Simulation summary

CsO3Cl (Pmn21), (100) surface, 6.6 Å film
functional: PW91
ionization potential: 6.04 eV

ZrO2 (P42/nmc), (100) surface, 9.1 Å film
functional: HSE06@PBE
calculated energy band gap: 4.74 eV
experimental value: bulk ZrO2 (tetragonal, P42/nmc): band gap 5.8 eV

SrFe2As2 (I4/mmm), (101) surface, 11.3 Å film
functional: MACE-MPA-0 (machine-learned potential)
specific surface energy: 1.01 J m⁻²

B4 magnesium monoxide
functional: LDA
remark: doubtful: it includes the strain energy of another functional's geometry
E_form: -2.94 eV/atom
experimental value: MgO (Fm-3m): formation enthalpy -597.98 kJ/mol (298 K)

HfZr(10-10) slab (R-3m), film thickness 4.5 Å
functional: PBE
specific surface energy: 1.79 J m⁻²

magnesium germanium nitride (MgGeN2) (R-3m), neutral V_N center, 28 atoms per supercell, pure elements as reference
functional: MACE-MPA-0+D3(BJ) (machine-learned potential)
ΔE_f: 3.45 eV

diantimony tritelluride (Sb2Te3) (Immm), (010) surface plane, film thickness 6.2 Å
functional: PET-OMat-S (machine-learned potential)
specific surface energy: 0.12 J m⁻²

SrCaH4 (Pmn2_1)
functional: PBE0@PBE
calculated direct band gap: 5.619 eV

NaGeN(11-20) slab (P6_3mc), film thickness 7.8 Å
functional: PBE+D3
remark: doubtful: it includes the strain energy of another functional's geometry
specific surface energy: 1.01 J m⁻²

TiMoGe2Si2(100) slab (C2), film thickness 8.4 Å
functional: PBE
specific surface energy: 1.47 J m⁻²

VSnS4 (P2/m), sheet, 2 layers
functional: PBE+D3(BJ)
WF: 5.96 eV

WS2, neutral S-on-W antisite in a sheet, 36-atom cell
functional: LDA
conduction band minimum below the vacuum level: 5.03 eV

WZ aluminium arsenide(10-10) slab, film thickness 10.4 Å
functional: HSE06@PBE
calculated energy band gap: 2.23 eV
experimental value: bulk AlAs (F-43m): band gap 2.16 eV

HfSnS3Se (P3m1)
functional: r2SCAN+D3(BJ)
calculated widest DOS gap near the Fermi level E_F: 0.854 eV
calculated HOMO-LUMO gap: 0.854 eV

CaHfO2F2 (R3m)
functional: PBE
a-axis length: 3.721 Å
unit cell dimension c: 18.84 Å
ρ_calc: 6.361 g/cc
average nearest-neighbor distance ⟨d_NN⟩: 2.170 Å
min. internuclear distance: 1.958 Å

SnGe3 (R3m)
functional: PBE
average DOS within approximately ±0.4 eV of the Fermi level: 0.101 states/eV per atom

rock-salt caesium bromide(001) slab (Fm-3m), film thickness 7.2 Å
functional: revPBE+D3(BJ)
remark: doubtful: it includes the strain energy of another functional's geometry
specific surface energy: 0.16 J m⁻²

HfTi4Se10 (P-3m1), neutral V_Se center (site 2 of 5), 45-atom supercell
functional: PBE+D3(BJ)
average nearest-neighbor outward relaxation at the defect site: 0.301 Å
maximum host-atom displacement Δr_max: 0.330 Å

Sn2Pb5GeTe2Se6 (Cm)
functional: HSE06
calculated energy band gap: 1.17 eV

VFe2Co (P4/mmm)
functional: MACE-MPA-0 (machine-learned potential)
elastic stiffness constant C44: 104.6 GPa

PbSiC2(11-20) slab (P3m1), film thickness 3.4 Å
functional: PBE
average nearest-neighbor distance ⟨d_NN⟩: 1.874 Å
film thickness (nucleus to nucleus): 1.734 Å
min. internuclear distance: 1.770 Å

B1 carborundum
functional: r2SCAN
a-axis length: 4.029 Å

TaNb3 (Fm-3m)
functional: MACE-MPA-0 (machine-learned potential)
frequency of the highest optical mode at Γ in the computed cell: 200.3 1/cm
mixing energy relative to Nb and Ta in the Im-3m structure: 0.883 meV atom⁻¹

TaGeSi (P3212), (0001) surface, 4.4 Å film
functional: PBEsol
average DOS within approximately ±0.2 eV of the Fermi level: 0.573 states/eV per atom

Ga2SeS (P3m1), isolated sheet, N = 2 layers
functional: PBE+D3(BJ)
energy of cleavage: 0.31 J m⁻²

PbSn3O4 (Pmm2)
functional: PET-OMAD-S+D3(BJ) (machine-learned potential)
atomic volume: 16.5 Å^3/atom

hafnium(IV) oxide (HfO2) (P4_2/nmc), N_O center, 6.25% N-doped, under -2% (001) epitaxial strain
functional: PBEsol
remark: doubtful
net spin magnetisation per cell: 0.999 μ_B
largest single-site spin moment (m_max): 0.392 μ_B

Ge4S2SeTe (Pm)
functional: r2SCAN+rVV10
average bond length from S to its 3 closest atoms: 2.454 Å

W2MoO9 (P-3m1)
functional: r2SCAN
remark: doubtful: it includes the strain energy of another functional's geometry
E_form: -2.18 eV/atom

MnPtNi6 (P4/mmm)
functional: PBEsol
atomic volume: 11.2 Å^3/atom

Hf2ZrS2Se4 (Cm), sheet, 2 layers
functional: LDA
conduction band minimum below the vacuum level: 5.46 eV

LiIn2Ag (P4/mmm)
functional: rev-vdW-DF2
average DOS within approximately ±0.4 eV of the Fermi level: 0.338 states/eV per atom